Calculated properties

Experimentally, Li2MnO3 (C2/m) has an ordered moment of 2.345 μB (for Mn, 6 K, neutron powder diffraction). With PBEsol, we obtain for layered Li2MnO3 (No. 12) a maximum local spin moment of 2.788 μ_B. Experiment gives BiNiO3 (P-1) an ordered moment of 1.76 μB (for Ni, 5 K, neutron powder diffraction). Calculations on BiNiO3 (No. 161) (collinear AFM, moments changing sign from one (0001) plane to the next) with LDA (remark: doubtful) yield a maximum local spin moment of 0.000 μ_B. With PBE+U, we obtain for RbAg2FeO3 (No. 62) a maximum local spin moment of 4.130 μ_B. With PBE+U, we obtain for Mn2Tl3V3O14 (No. 157) a maximum local spin moment of 1.900 μ_B. Experiment gives CuCr2O4 (Fddd) an ordered moment of 2.61 μB (for Cr, 2 K, neutron powder diffraction). Calculations on cubic spinel CuCr2O4 with LDA yield a maximum local spin moment of 2.503 μ_B. With r2SCAN, we obtain for NaFeSn2O6 (No. 15) (remark: not the ground state) a maximum local spin moment of 4.122 μ_B. With PBEsol, we obtain for HfVO4 (P-4m2) (on the lattice of HfSnO4) a maximum local spin moment of 1.045 μ_B. Calculations on CdMnSeTe (No. 160) (uniaxially strained by +2% along [0001]) with LDA (remark: not the ground state) yield a maximum local spin moment of 4.724 μ_B, an elastic strain energy of 1.880 meV atom⁻¹ and a uniaxial stress (tension positive) of 1.080 GPa. Measurements on unstrained ScFeO3 (R3c) find an ordered moment of 3.71 μB (for Fe, roughly, at 5 K). Calculations on ScFeO3 (R-3) (on the lattice of GaFeO3) with PBEsol yield a maximum local spin moment of 3.904 μ_B. With r2SCAN, we obtain for PbNi3Hf4O12 (Pm) a maximum local spin moment of 1.680 μ_B. In the lab, CrPS4 (C2/m) shows an ordered moment of 2.8 μB (for Cr, give or take 0.1, at 3 K, by neutron diffraction, on a powder). With HSE06, we obtain for CrPS4 (No. 12) a maximum local spin moment of 2.841 μ_B. With PBEsol, we obtain for Rb2MnSe2 (No. 72) (biaxial ε∥ = +2.4%, (100) plane) a maximum local spin moment of 4.136 μ_B. Calculations on a sheet of VCrCl6 with HSE06 yield a maximum local spin moment of 3.000 μ_B. Calculations on skutterudite EuFe4Sb12 with PBE+U yield a maximum local spin moment of 6.760 μ_B. Calculations on FeIn2S4 (Fd-3m) (+1.2% uniaxial strain along [001]) with HSE06 yield a maximum local spin moment of 3.362 μ_B. With WC, we obtain for spinel ZnCr2S4 a maximum local spin moment of 3.049 μ_B. With PBEsol, we obtain for a freestanding sheet of Fe2BiCl a maximum local spin moment of 2.501 μ_B. In experiments on Nd2O3 (P-3m1), the ordered moment is 1.87 μB (for Nd, give or take 0.1, at 0.28 K, by neutron diffraction, on a polycrystal). Calculations on hexagonal Nd2O3 with LAK yield a maximum local spin moment of 2.718 μ_B. In the lab, La2NiTiO6 (P21/c) shows an ordered moment of 2.05 μB (for Ni, 1.5 K, neutron powder diffraction). Calculations on La2NiTiO6 (No. 225) with rVV10+U yield a maximum local spin moment of 1.641 μ_B. With HSE06, we obtain for MgNiCr4O8 (No. 216) a maximum local spin moment of 2.915 μ_B. Calculations on Gd4Pt15Pd (P4/mmm) with PBE+U yield a maximum local spin moment of 6.880 μ_B. With PBEsol, we obtain for GdO (No. 160) a maximum local spin moment of 6.769 μ_B. With LDA+U, we obtain for CrNbO4 (No. 119) (biaxial ε∥ = +1%, (110) plane) a maximum local spin moment of 2.961 μ_B. With PBEsol, we obtain for spinel MnRh2O4 a maximum local spin moment of 3.694 μ_B.